DFT results

Within optB88-vdW, Mn2Pt3Al (P4mm, #99) is found to have a net moment of 1.22 μB/atom.
Mn2NiSn (P4/mmm, #123) was studied in DFT-HSE06, where its net moment equals 2.38 μB/atom. Experimentally, Mn2NiSn (alloy, Fm-3m) has a saturation moment per atom of 0.7 μB (3 K, SQUID M(H) extrapolated from 7 T to zero field).
ZnCoC4N4Se4 (I-4, #82) was studied in DFT-r2SCAN, where its net moment equals 0.21 μB/atom.
Within AM05, Li2LuMnSe4 (P2/m, #10) is found to have a net moment of 0.50 μB/atom.
Mn3Pt5 (P4/mmm, #123) was studied in PBEsol+SOC (remark: not the ground state), where its net moment equals 1.56 μB/atom.
Within revTPSS, TiRhCoTl (F-43m) is found to have a net moment of 0.27 μB/atom.
Within WC, BaAg2MnS4 (I222, #23) is found to have a net moment of 0.39 μB/atom.
FeCo4Pt (P6/mmm, #191) (shear strain of +1.5% between the [0001] and [11-20] directions) was studied in r²SCAN+rVV10, where its net moment equals 1.79 μB/atom.
Within HSEsol, Gd3Pb7 (Cmmm, #65) (in the unit cell of Gd3Sn7) is found to have a net moment of 2.13 μB/atom.
BaMoV2O8 (P-3m1, #164) was studied in DFT-PBEsol, where its net moment equals 0.00 μB/atom.
Co2Ni9As (P4/mmm, #123) ((001) in-plane biaxial strain of -2.4%) was studied in v2-sregTM, where its net moment equals 0.70 μB/atom.
Within MGGAC, Sc3CoCu2 (P4/mmm, #123) (in the unit cell of Sc3CoAu2) is found to have a net moment of 0.08 μB/atom.
GdCdAsO (P4/nmm, #129) ((001) in-plane biaxial strain of -1.6%) was studied in HLE17, where its net moment equals 1.75 μB/atom.
Within DFT-PBEsol, V3NiCo4Si4 (Pm, #6) is found to have a net moment of 0.11 μB/atom.
Within DFT-r2SCAN, Cr5Ge3C (P6_3/mcm, #193) ([0001] axis strained uniaxially by -2.4%) is found to have a net moment of 0.76 μB/atom.
DyRu2BP (Cmcm, #63) was studied in DFT-HSE06, where its net moment equals 1.00 μB/atom.